{"compound": "cubic thallium vanadium sulfide (Tl₃VS₄)", "space_group": "I4̄3m", "method": "HSE06", "calculated minimum direct band gap [eV]": 2.73, "experiment": "band gap = 1.76 eV (cubic, photoconductivity)"}
{"compound": "tetragonal Ba₄As₂O", "space_group": "I4mm", "method": "HSE06", "calculated minimum direct band gap [eV]": 1.23}
{"compound": "defect chalcopyrite mercury indium selenide", "method": "the Wannier-Mott model (on r2SCAN's masses and permittivity)", "Wannier-Mott exciton radius [Å]": 47.8, "exciton binding energy in the hydrogenic Wannier model [eV]": 0.020}
{"compound": "tetragonal ThSbSe", "space_group": "P4/nmm", "method": "r2SCAN+rVV10", "calculated bandgap energy [eV]": 0.00}
{"compound": "trigonal SrZn₂N₂", "space_group": "P3̄m1", "method": "HSE06", "assured valence-band Fermi surface complexity factor N_v*K* from HSE06": 2.5, "assured HSE06 hole DOS effective mass [mₑ]": 1.40, "minimum direct CB1–CB2 splitting near the CBM (HSE06, up to 5 eV) [eV]": 2.57, "HSE06 mean effective mass m* of the heavier charge carrier [mₑ]": 0.75, "contrast in directionality between electrons and holes with the HSE06 hybrid functional": 2.1}
{"compound": "tetragonal LaRuSi₃", "space_group": "I4mm", "method": "PBEsol", "thermal pressure coefficient at room temperature (PBEsol) [MPa/K]": 3.15}
{"compound": "rhombohedral zirconium nitride iodide (ZrNI)", "space_group": "R3̄m", "system": "temperature: 300", "method": "Boltzmann equation in r2SCAN+rVV10", "average lattice thermal conductivity at room temperature from the Boltzmann transport equation with r2SCAN [W m⁻¹ K⁻¹]": 11.35}
{"compound": "monoclinic BST50 (BaSrTi₂O₆)", "space_group": "Cm", "method": "r2SCANh", "calculated bandgap energy [eV]": 3.48, "experiment": "Ba0.5Sr0.5TiO3 (alloy, Pm-3m): optical gap = 3.96 eV (film)"}
{"compound": "NaYCl4", "space_group": "P-1", "method": "r2SCAN+rVV10", "net magnetization [μ_B/atom]": 0.00}
{"compound": "KIn2S3", "space_group": "P-3m1", "method": "r2SCAN+rVV10", "average volume per atom [Å³/atom]": 23.0}
{"compound": "Y2SnCl2", "space_group": "R-3m", "method": "r2SCAN+rVV10", "net magnetization [μ_B/atom]": 0.00}
{"compound": "tetragonal ScMgRhPt", "space_group": "P4/nmm", "method": "r2SCAN", "average volume per atom [Å³/atom]": 16.1}
{"compound": "orthorhombic CsBi₂ClF₆", "space_group": "Imm2", "method": "r2SCAN+rVV10", "calculated volume deformation potential a_V of the bandgap [eV]": -0.69, "pressure coefficient of the energy gap (dE_g/dp) [meV per GPa]": 22.8, "calculated hydrostatic deformation potential of the lowest direct gap (dE_g^dir/dlnV) [eV]": -0.85}
{"compound": "AcBiBr", "space_group": "Cmcm", "method": "r2SCAN+rVV10, from the optical spectrum", "intraband plasma energy ħω_p [eV]": 3.37}
{"compound": "orthorhombic tin(II) chloride fluoride (SnClF)", "space_group": "Pnma", "method": "optB86b-vdW", "average volume per atom [Å³/atom]": 22.1, "experiment": "volume = 22.59 Å³/atom (diffraction)"}
{"compound": "orthorhombic Hf₃Nb₃H", "space_group": "Pmm2", "method": "r2SCAN", "calculated density [g/cm^3]": 10.91, "cohesive energy [eV/atom]": 5.87, "density of states at the Fermi energy [per eV per atom]": 1.105}
{"compound": "K3CuMo2O8", "space_group": "C2/c", "system": "element: O", "method": "r2SCAN", "average O 1s screening shift [eV]": 1.43}
{"compound": "orthorhombic Y₂Pt₂Ge₃As", "space_group": "Immm", "method": "r2SCAN", "r.m.s. velocity on the Fermi surface [10⁵ m/s]": 5.99}
{"compound": "orthorhombic SrZn₄Al", "space_group": "Cmmm", "method": "r2SCAN, for the best-conducting or the mean polarisation", "lowest plasmon resonance energy (max-conductivity or avg. polarization) [eV]": 12.07}
{"compound": "hexagonal Re₂N", "space_group": "P6₃/mmc", "method": "r2SCAN", "average volume per atom [Å³/atom]": 11.4}
{"compound": "rhombohedral Rb₄Ta₃SbO₁₂", "space_group": "R3m", "method": "r2SCAN", "calculated density [g/cm^3]": 7.59, "formation energy ΔE_cp relative to the most competing phases [meV/atom]": 39, "cohesive energy [eV/atom]": 5.71}
{"compound": "LiBaCaAu", "space_group": "Pmmn", "method": "PBE", "net magnetization [μ_B/atom]": 0.00}
{"compound": "monoclinic sulfur trioxide (SO₃)", "space_group": "P2₁/c", "method": "r2SCAN+D4", "ε(0)": 5.1, "experiment": "SO3 (phase not stated): static permittivity = 3.64 (292 K, at 357 MHz)"}
{"compound": "monoclinic AgP₈I", "space_group": "Pc", "method": "r2SCAN", "CBM effective mass [mₑ]": 0.32}